optB88-vdW run on TlTaS3 in Pnma finished: volume = 23.6 Å³/atom; vs experiment: volume 22.97 Å³/atom (diffraction)